triclinic Na2BaGe4 in P1 by r²SCAN => volume 29.6 Å³/atom
orthorhombic SrMnSb2 in Pnma by GGA-PBE => volume 28.1 Å³/atom
trigonal NaIrSn3 in P3_121 by GGA-PBE => volume 24.1 Å³/atom
orthorhombic Lu2NpSc2Pt5 in Cmcm by r²SCAN => volume 20.3 Å³/atom
hexagonal Yb2AsI in P6_3/mmc by r²SCAN => volume 29.1 Å³/atom
cubic Ra in Im-3m by r²SCAN => volume 72.7 Å³/atom; vs lab value: volume 68.22 Å³/atom (diffraction)
trigonal Cs2HfF6 in P-3m1 by GGA-PBE => volume 21.1 Å³/atom; vs lab value: volume 19.65 Å³/atom (diffraction)
tetragonal Na5GaS4 in P-42_1c by r²SCAN => volume 24.6 Å³/atom
La8PbC in P-31m by r²SCAN => volume 33.3 Å³/atom
cubic perovskite AgMgF3 in Pm-3m by HSE => volume 12.3 Å³/atom
tetragonal BaMgSn in P4/nmm by GGA-PBE => volume 33.5 Å³/atom
orthorhombic Pt5Si2 in Immm by r²SCAN => volume 15.8 Å³/atom
rhombohedral Mg4P2Te in R-3m by r²SCAN+rVV10 => volume 25.5 Å³/atom
tetragonal TlAlSe2 in I4/mcm by HSE => volume 26.8 Å³/atom
tetragonal Ta2ReIr5B in P4/nmm by r²SCAN => volume 14.1 Å³/atom
rhombohedral Sr3V2O8 in R-3m by r²SCANh => volume 14.0 Å³/atom; vs lab value: volume 14.10 Å³/atom (diffraction)
Ni2VSn in I4/mmm by r²SCAN => volume 13.6 Å³/atom; vs lab value: Ni2VSn (Fm-3m): volume 13.74 Å³/atom (diffraction)
hexagonal CaMnTeO6 in P6_322 by r²SCAN+U => volume 12.5 Å³/atom
tetragonal TaW6Ge in I4/mcm by r²SCAN => volume 16.1 Å³/atom
LaIrH6 in Pa-3 by r²SCAN => volume 9.4 Å³/atom
orthorhombic TlU2Se6 in Immm by r²SCAN => volume 27.8 Å³/atom; vs lab value: volume 26.97 Å³/atom (100 K, diffraction)
ZrTiAs in I4/mmm by GGA-PBE => volume 17.8 Å³/atom
orthorhombic LiBF4 in Cmcm by r²SCAN => volume 10.3 Å³/atom; vs lab value: LiBF4 (P3121): volume 12.67 Å³/atom (200 K, diffraction)
orthorhombic Lu2ZnZrO6 in Cmc2_1 by HSE => volume 12.1 Å³/atom
monoclinic CuCrO(PO4) in C2/c by r²SCAN => volume 10.8 Å³/atom
rhombohedral Pd2PtAg in R-3m by r²SCAN => volume 15.5 Å³/atom
tetragonal Cs2PdBr4 in I4/mmm by r²SCAN => volume 43.0 Å³/atom
GdCr2Si2 in I4/mmm by r²SCAN => volume 17.2 Å³/atom
hexagonal LiSnN in P6_3mc by rev-vdW-DF2 => volume 15.2 Å³/atom
tetragonal Ca2LaP2 in I4mm by r²SCAN => volume 30.9 Å³/atom
hexagonal Nb5Fe9Be2Ga2 in P-6m2 by r²SCAN => volume 13.1 Å³/atom
Tl2TiO3 in P21/m by GGA-PBE => volume 20.9 Å³/atom